First-principles data

With HSE06 hybrid DFT, we obtain for C12H16N2O4S (C2) a calculated least direct gap of 5.03 eV and a calculated band gap with spin-orbit coupling of 5.03 eV.
With r²SCAN+rVV10, we obtain for CdPb3Cl8 (C222) a calculated least direct gap of 3.16 eV and a calculated band gap with spin-orbit coupling of 2.30 eV.
With r2SCAN meta-GGA, we obtain for KNiAu3(CN)6 (P312) a calculated least direct gap of 2.25 eV and a calculated band gap with spin-orbit coupling of 1.97 eV.
Calculations on BeRb2Cl4 (P2_1/m) with r²SCAN+rVV10 yield a calculated least direct gap of 6.14 eV.
With HSE06 hybrid DFT, we obtain for KRhO2 (R-3m) a calculated least direct gap of 3.55 eV and a calculated band gap with spin-orbit coupling of 3.27 eV.
With HSE06 hybrid DFT, we obtain for NpSeF (P-6m2) a calculated least direct gap of 1.42 eV.
Calculations on MnMg3I8 (R-3m) with HSE06 hybrid DFT yield a calculated least direct gap of 3.78 eV and a calculated band gap with spin-orbit coupling of 3.71 eV.
Calculations on V2Al2Rb2O9 (P-1) with r2SCAN meta-GGA yield a calculated least direct gap of 3.87 eV.
With HSE06 hybrid DFT, we obtain for TaIrCuGa (F-43m) a calculated least direct gap of 1.76 eV, a calculated band gap with spin-orbit coupling of 0.96 eV and a calculated least direct gap with spin-orbit coupling of 1.55 eV.
Calculations on potassium hexafluoroantimonate(V) (Ia-3) with r2SCAN meta-GGA yield a calculated least direct gap of 6.38 eV and a calculated band gap with spin-orbit coupling of 6.31 eV.
With r2SCAN meta-GGA, we obtain for Cr3La2O12 (Fddd) a calculated least direct gap of 2.53 eV.
With HSE06 hybrid DFT, we obtain for Ta2Ca3O8 (I4_1/a) a calculated least direct gap of 5.87 eV, a calculated band gap with spin-orbit coupling of 5.83 eV and a calculated least direct gap with spin-orbit coupling of 5.86 eV.
Calculations on Tl2GeSe3 (P-1) with HSE06 hybrid DFT yield a calculated least direct gap of 1.78 eV, a calculated band gap with spin-orbit coupling of 1.54 eV and a calculated least direct gap with spin-orbit coupling of 1.68 eV. When it is measured, the band gap is 1.7 eV (triclinic).
Calculations on Ge3Ir2Te3 (R-3) with HSE06 hybrid DFT yield a calculated least direct gap of 1.25 eV, a calculated band gap with spin-orbit coupling of 1.23 eV and a calculated least direct gap with spin-orbit coupling of 1.23 eV.
With HSE06 hybrid DFT, we obtain for Ra2MnPaO6 (I4/mmm) a calculated least direct gap of 3.31 eV and a calculated band gap with spin-orbit coupling of 3.04 eV.
With r2SCAN meta-GGA, we obtain for beta-caesium sulfate a calculated least direct gap of 6.05 eV.
Calculations on Na3Al2As3 (Cmcm) with HSE06 hybrid DFT yield a calculated least direct gap of 2.05 eV and a calculated band gap with spin-orbit coupling of 2.05 eV.
With HSE06 hybrid DFT, we obtain for AlBi3O6 (Cmc2_1) a calculated least direct gap of 4.02 eV, a calculated band gap with spin-orbit coupling of 3.13 eV and a calculated least direct gap with spin-orbit coupling of 3.23 eV.
Calculations on Na4EuGe2Te6 (C2) with HSE06 hybrid DFT yield a calculated least direct gap of 1.59 eV.
With r²SCAN+rVV10, we obtain for Na3YbCl6 (R3) a calculated least direct gap of 0.74 eV and a calculated band gap with spin-orbit coupling of 0.62 eV.
Calculations on trirutile nickel antimonate with GW (G0W0 from r²SCAN) yield a calculated least direct gap of 2.23 eV, a calculated band gap with spin-orbit coupling of 2.21 eV, a quasiparticle weight at valence top of 0.70 and a quasiparticle weight at conduction bottom of 0.82. In experiments on NiSb2O6 (tetragonal trirutile, P42/mnm), the band gap is 3.2 eV (powder, nanostructure, UV-vis absorption).
With HSE06 hybrid DFT, we obtain for Sr2N2F (C2/c) a calculated least direct gap of 1.18 eV.
Calculations on Tutton salt K2Zn(SeO4)2·6H2O with r2SCAN meta-GGA yield a calculated least direct gap of 4.66 eV.
With HSE06 hybrid DFT, we obtain for MoFe2Sr3O9 (P-3m1) a calculated least direct gap of 3.08 eV.
With HSE06 hybrid DFT, we obtain for Na2LiSb (P63/mmc) a calculated least direct gap of 1.36 eV, a calculated band gap with spin-orbit coupling of 1.17 eV and a calculated least direct gap with spin-orbit coupling of 1.17 eV.
Calculations on La2ONAt (C2/m) with HSE06 hybrid DFT yield a calculated least direct gap of 3.25 eV, a calculated band gap with spin-orbit coupling of 2.97 eV and a calculated least direct gap with spin-orbit coupling of 3.00 eV.
With HSE06 hybrid DFT, we obtain for Cs3HS2O8 (C2/m) a calculated least direct gap of 7.24 eV and a calculated band gap with spin-orbit coupling of 7.24 eV.
Calculations on potassium hexafluorophosphate (R-3) with HSE06 hybrid DFT yield a calculated least direct gap of 10.07 eV and a calculated band gap with spin-orbit coupling of 10.07 eV.
With HSE06 hybrid DFT, we obtain for Bi2CdHfO6 (R3) a calculated least direct gap of 4.32 eV, a calculated band gap with spin-orbit coupling of 3.64 eV and a calculated least direct gap with spin-orbit coupling of 3.77 eV.
Calculations on TbSmS3 (Pnma) with r2SCAN meta-GGA (remark: 4f levels left out) yield a calculated least direct gap of 1.05 eV.
Calculations on Ba3CeV2O9 (C2) with HSE06 hybrid DFT yield a calculated least direct gap of 2.74 eV.
Calculations on In3SbSe6 (P21/m) with HSE06 hybrid DFT yield a calculated least direct gap of 1.33 eV, a calculated band gap with spin-orbit coupling of 1.10 eV and a calculated least direct gap with spin-orbit coupling of 1.30 eV.